Compound; Symmetry; System; Theory; Remark; Result; observed
Cu2B2STe3; No. 5; -; r2SCAN; -; ΔE_f 0.00 eV atom⁻¹; -
CaSnSe2; No. 166; -; PBEsol; doubtful; ε(0) 34.2; -
Y3Zn2Si; No. 123; at the lattice parameters of Y3Zn2Ga; SevenNet-0 (machine-learned potential); -; frequency of the lowest Γ-point optical mode (negative values denote imaginary frequencies) 46.46 cm⁻¹; -
InAlO3; No. 160; +1% uniaxial deformation along [11-20]; PBEsol+D3(BJ); -; "strain energy 0.647 meV per atom; uniaxial tensile stress (negative in compression) 1.859 GPa"; -
Ag2HgSnS2Te2; No. 42; -; PET-OMAD-S (machine-learned potential); -; volume 28.2 Å3/atom; -
Hf2Mo2CN3; No. 123; -; r2SCAN; -; density of states N(E) averaged over approximately E_F ± 0.2 eV 0.536 states/eV per atom; -
fluorite-type LaH2; -; +1% equibiaxial strain in (110); HISS; -; theoretical bandgap energy 0.00 eV; unstrained LaH2 (Fm-3m): band gap = 0 eV (metallic, no gap)
In2AlGaSe4; No. 1; -1.6% equibiaxial strain in (001); PBEsol; -; "strain energy 2.814 meV per atom; mean in-plane stress (negative in compression) -1.136 GPa"; -
RbGaAsH; No. 156; -; HSE06; doubtful; m_h* (harmonic average over directions) 0.193 mₑ; -
Li2TlRhO4; No. 10; -; r2SCAN+D3(BJ)-ATM; doubtful: it includes the strain energy of another functional's geometry; ΔE_f -1.33 eV atom⁻¹; -
Mn2Co3In; No. 65; -; PBEsol+DMFT; -; "highest long-lived on-site d-electron moment in the paramagnetic (PM) phase 3.519 Bohr magnetons; max. d-shell μ_inst 3.684 Bohr magnetons"; -
ZnSiO3; No. 38; at the lattice parameters of ZnGeO3; HSE06; -; theoretical bandgap energy 4.52 eV; -
CsInRuH6; P312; -; HSE06; -; frequency of the lowest Γ-point optical mode (negative values denote imaginary frequencies) 39.26 cm⁻¹; -
AuGaS2; No. 166; -; PBEsol; -; "m_h* (harmonic average over directions) 0.532 mₑ; G_H 23.34 GPa; Hill Young's modulus E_H 63.84 GPa; C11 99.48 GPa; C12 39.79 GPa"; -
Ga2Al2NSb3; No. 8; -; PBEsol; -; ΔE_f -0.04 eV atom⁻¹; -
Si2Ge3C; No. 44; under +0.75% shear between [010] and [100]; HSE06; doubtful; theoretical bandgap energy 0.26 eV; -